In₄NAs₃ in Amm2, under biaxial strain of -2.25% in the (001) plane, other dimensions fixed / v2-sregTM / density of states within about 0.2 eV of the Fermi energy 0.139 states/eV per atom
Mg2La2Ag3AuIn2 in C2, on the lattice of Mg2La2Ag3AuAl2 / r²SCAN+SOC / density of states within about 0.2 eV of the Fermi energy 0.672 states/eV per atom
hcp Ni in P6₃/mmc / SevenNet-0 (machine-learned potential) (remark: without LO-TO splitting) / highest phonon wavenumber at q = 0 (without LO–TO splitting) 324 cm-1
BaMgZrSe4 in P4/nbm, +1.6% biaxial strain in the (001) plane / GGA-PBEsol / cell volume per atom 31.8 A^3/atom
Rb₃TaS₂Se₂ in Fmm2 / PET-OMAD-S (machine-learned potential) (remark: without LO-TO splitting) / highest phonon wavenumber at q = 0 (without LO–TO splitting) 426 cm-1
ScTiN in P6̄m2 / PET-OMAD-S (machine-learned potential) / Hill shear modulus 66.19 GPa / Young's modulus E in the Hill approximation 167.6 GPa / c11 259.8 GPa / c12 80.79 GPa / c13 42.64 GPa / c33 229.6 GPa
Zn2SnO4 in I-42m / HSE / calculated direct gap E_g,dir 2.812 eV
ZnTe, (111) in-plane biaxial strain of +0.75% / r²SCAN / cell volume per atom 28.9 A^3/atom; vs expt.: unstrained ZnTe (F-43m): volume = 28.08 Å³/atom (diffraction)
ordered Cd₀.₆Zn₀.₄S₀.₂Se₀.₈ in R3m / SevenNet-l3i5 (machine-learned potential) / lowest zone-centre optic mode frequency (negative when imaginary) 26.15 cm-1
AgTlTe in Pnma / r²SCAN (remark: without LO-TO splitting) / highest phonon wavenumber at q = 0 (without LO–TO splitting) 127 cm-1
CsYSe₂ in P3̄m1 / GGA-PBEsol / mean long-wavelength refractive index 2.404
Ru₂CoAl₃ in P4/mmm / PET-OMat-S (machine-learned potential) / K_0 185 GPa
Pd₄AuSn in C2/m / rev-vdW-DF2 / cell volume per atom 16.1 A^3/atom
Ta₂PtPd in Cmmm / LAK / heat of formation -0.41 eV per atom
GaAs, uniaxially strained by +3.6% along [111] / GFN1-xTB (tight binding) / strain energy 8.499 meV/atom / uniaxial tensile stress (negative in compression) 3.110 GPa
Ba2Ge in Fm-3m / PET-OMAD-S (machine-learned potential) / Hill shear modulus 13.51 GPa / Young's modulus E in the Hill approximation 33.63 GPa / c11 52.22 GPa / c12 6.74 GPa / c44 9.41 GPa / maximum zone-centre phonon frequency ω_max of the modelled cell 114.9 cm-1